DFT results

formula  space group  system  method  remark  result  experiment
monoclinic ordered In0.25Al0.75N  Cm  start: r²SCAN, carriers: holes  G0W0@r2SCAN, with spin-orbit coupling where it matters, at 300 K  -  DOS mass of holes m_dh from G0W0 quasiparticle bands 2.32 m_e  -
Chevrel-phase Mo3Te4  -  -  r2SCAN+rVV10  -  G 16 GPa; modulus of elasticity 42 GPa  -
zincblende GaAs  -  -  ensemble Monte Carlo (on r2SCAN's valleys corrected by HSE06)  -  average electron velocity over the first 50 nm at 100 kV/cm and 600 K 4.27 10⁷ cm/s; v_drift (electrons, F = 100 kV/cm, T = 600 K) 0.52 10⁷ cm/s  -
monoclinic Fe2(SeO4)3  P2_1/c  -  r2SCAN+U  -  theoretical density 3.90 g cm⁻³; energy relative to competing phases -50 meV atom⁻¹  -
orthorhombic lithium nickel vanadium oxide (LiNiVO4)  Imma  -  Boltzmann equation in r2SCAN+U  without scattering by spins  lattice thermal conductivity anisotropy κ_max/κ_min at 300 K (r2SCAN+U, BTE) 1.45; κ_lat along the lowest-conductivity axis (T = 300 K, BTE, r²SCAN+U) 7.22 W/m-K; isotropically averaged lattice contribution to the thermal conductivity at 300 K (DFT+U, r2SCAN functional) 8.87 W/m-K  -
rhombohedral tin phosphide (Sn4P3)  R-3m  -  Eliashberg theory (on r2SCAN's linear response, with PBEsol's spin-orbit correction)  -  γ (r2SCAN, with SOC correction if any) 6.67 mJ/(mol K²); T_c (anisotropic Eliashberg, r2SCAN, any SOC correction included) 0.9 K; electron-phonon coupling strength 0.47; superconducting transition temperature from isotropic Eliashberg theory 0.8 K; r2SCAN London penetration depth λ_L in the clean limit, including any SOC correction 51 nm; ξ_clean (r²SCAN, incl. spin-orbit coupling correction, if any) 975 nm  -
GdMoO4Cl  C2/m  -  r2SCAN+U  -  MFP above which phonons contribute half of κ_L at 300 K from the Boltzmann transport equation with r²SCAN+U 14.7 nm; Γ_4ph/Γ_total of heat-carrying phonons at 300 K (r2SCAN+U, BTE) 21.9 %; r2SCAN+U isotope effect P = κ_pure/κ_nat − 1 on the lattice thermal conductivity at 300 K 0.51 %  -
orthorhombic Sr-In-Bi compound Sr5In2Bi6  Pbam  -  Meep, on r2SCAN  -  WGP ER (λ = 248 nm) 22.2 dB; wire-grid polarizer transmittance at 248 nm 46 %  -
triclinic magnesium titanium nitride (Mg4TiN4)  P-1  -  r2SCANh  -  heat of formation -1.2 eV/atom  -
orthorhombic Hg3GeI2  Cmce  -  r2SCAN+rVV10  -  heat of formation -0.1 eV/atom  -
orthorhombic cobalt boride (CoB)  Pnma  -  r2SCAN meta-GGA  -  bulk modulus B_0 327 GPa  -
tetragonal rubidium lithium zinc oxide (RbLiZn2O3)  P4_2/mnm  -  r2SCAN meta-GGA  -  volume per atom 13 A^3/atom  volume 13.08 Å³/atom (diffraction)
calcium-ferrite-type CaCo2O4  -  (100) facet, no spin  r2SCAN meta-GGA  -  surface energy 1.5 J m-2  -
monoclinic yttrium hafnium nitride (YHf5N6)  C2/m  -  Meep, on r2SCAN  -  contrast for dense lines and spaces on the mask 99.9 %; mask-induced best-focus difference between two pitches 11.1 nm  -
ScIn(BO3)2  R-3  -  r2SCAN meta-GGA  -  lattice contribution to the thermal conductivity along a at 300 K (Boltzmann transport, r2SCAN functional) 14.70 W/m-K; lattice thermal cond. κ_latt ∥ b (T = 300 K, r2SCAN, Boltzmann eq.) 14.70 W/m-K; c-axis phonon thermal conductivity κ_ph at T = 300 K (Boltzmann transport equation, r²SCAN meta-GGA) 12.65 W/m-K; MFP below which phonons contribute 50% of κ_lat at 300 K (r²SCAN, BTE) 56.7 nm; mean κ_lat at 300 K with no phonon–isotope scattering (r2SCAN phonon BTE) 14.18 W/m-K; 4ph scattering rate Γ_4ph normalised by the total rate for heat-carrying modes at 300 K (BTE with r2SCAN force constants) 3.6 %  -
orthorhombic SrSi6N8  Imm2  (110) facet  r2SCAN meta-GGA  may be polar  surface energy 2.5 J m-2  -
trigonal tantalum molybdenum gallium carbide (TaMo3Ga2C2)  P3m1  (10-10) facet  r2SCAN meta-GGA  -  surface energy 1.8 J m-2  -
tetragonal Co-Cu-Al compound CoCu3Al4  P4/mmm  (001) facet  r2SCAN meta-GGA  -  surface energy 1.4 J m-2  -
orthorhombic calcium niobium oxide (CaNb3O6)  Immm  -  PBEsol+U  relaxed again into space group Imm2  optical permittivity ε_opt 11.46; lowest optical phonon frequency 116 cm-1  -
cubic Ba-Bi compound BaBi3  Pm-3m  (110) facet  r2SCAN+rVV10  -  workfunction 3.8 eV  -
foordite (SnNb2O6)  -  -  r2SCANh, of the electrons alone, at long wavelengths  -  birefringence 0.255; index of refraction (n) 2.412  -
hexagonal lanthanum copper silicide (LaCuSi)  P6_3/mmc  -  r2SCAN+rVV10  -  G 49 GPa; modulus of elasticity 124 GPa  -
Li4Ni(PO4)2  P21/c  -  r2SCAN+U  -  theoretical density 2.86 g cm⁻³; energy relative to competing phases 36 meV atom⁻¹  -
monoclinic CsSbSe2  P2_1/c  (100) facet  r2SCAN+rVV10  -  ionization energy 4.8 eV  -